AlGaInAs₃ (space group Imm2, No. 44); LDA; V/N 24.2 Å3/atom
C₅Si₇ (space group P3m1, No. 156); PBE; V/N 11.8 Å3/atom
FeTe₂ (space group P3̄m1, No. 164); rev-vdW-DF2 (remark: not the ground state); V/N 22.8 Å3/atom [observed: FeTe2 (Pnnm): volume 21.44 Å³/atom (diffraction)]
ordered Hf₀.₂₅Zr₀.₇₅S₂ (space group Pmmm, No. 47); PBE; V/N 20.4 Å3/atom
ordered Sn₀.₅Ge₀.₅ (space group P2/c, No. 13); PBEsol; V/N 23.9 Å3/atom
ordered Mn₃Ga₀.₅Al₀.₅ (space group Cmmm, No. 65), (001) biaxial strain, ε = +0.8%; PET-OMat-S (machine-learned potential); V/N 12.6 Å3/atom
CrO₃ (space group Ama2, No. 40), uniaxial strain ∥ [001]: -0.75%; LDA; V/N 13.1 Å3/atom [observed: unstrained CrO3 (Ama2): volume 14.71 Å³/atom (diffraction)]
SnGe2Si3N8 (space group Pm), +2.4% biaxial strain in the (010) plane; r²SCAN; V/N 12.4 Å3/atom
Pb₄S₂SeTe (space group Cmmm, No. 65), uniaxial strain ∥ [010]: -2%; PET-OMat-S (machine-learned potential); V/N 29.6 Å3/atom
MoTaV₂P₄ (space group P6̄m2, No. 187), (0001) biaxial strain, ε = -1%; PET-MAD-S 1.6 (machine-learned potential); V/N 14.0 Å3/atom
HgY (space group Pm3̄m, No. 221); r²SCAN; V/N 25.5 Å3/atom [observed: volume 24.96 Å³/atom (diffraction)]
Ba3AlAs3 (space group Cmce), +1.5% biaxial strain in the (001) plane; PET-OMAD-S+D3(BJ) (machine-learned potential); V/N 31.2 Å3/atom [observed: unstrained Ba3AlAs3 (Cmce): volume 32.33 Å³/atom (200 K, diffraction)]
rhombohedral In₂O₃, uniaxial strain ∥ [112̄0]: +0.75%; PET-OMat-S (machine-learned potential); V/N 13.3 Å3/atom [observed: unstrained In2O3 (R-3c): volume 12.61 Å³/atom (diffraction)]
Ga₂AlLi₂As (space group P3m1, No. 156), (101̄0) biaxial strain, ε = -1.5%; PET-OMat-S (machine-learned potential); V/N 18.0 Å3/atom
CuLuO₂ (space group R3̄m, No. 166), under an applied pressure of 1.5 GPa; vdW-DF; V/N 15.4 Å3/atom
W3MoTe8 (space group Pm), +1.5% uniaxial strain along [001]; PBE+D3(BJ); V/N 24.8 Å3/atom
hexagonal close-packed Ru; rev-vdW-DF2; V/N 13.6 Å3/atom [observed: volume 13.57 Å³/atom (diffraction)]
Mn₂Rh₂SbBi₃ (space group Pm, No. 6); MACE-MPA-0 (machine-learned potential); V/N 22.0 Å3/atom
Pb2SnO4 (space group P42/mbc), +2.4% biaxial strain in the (100) plane; CHGNet 0.3.0 (machine-learned potential); V/N 18.7 Å3/atom
fluorite CdF₂ (space group Fm3̄m, No. 225), under an applied pressure of 1.5 GPa; LDA; V/N 12.2 Å3/atom [observed: CdF2 (Fm-3m) at ambient pressure: volume 13.03 Å³/atom (diffraction)]
MnZn2Te3 (space group Cm), -0.8% uniaxial strain along [100]; PBE; V/N 29.9 Å3/atom
delta-TiN, uniaxial strain ∥ [001]: +1.6%; MEAM (force field); V/N 9.6 Å3/atom [observed: unstrained TiN (Fm-3m): volume 9.49 Å³/atom (diffraction)]
Hf3FeSi3 (space group Pnma); PBE; V/N 16.1 Å3/atom
zinc-blende GaAs, uniaxial strain ∥ [110]: +4.5%; PBE; V/N 24.3 Å3/atom [observed: unstrained GaAs (F-43m): volume 22.59 Å³/atom (diffraction)]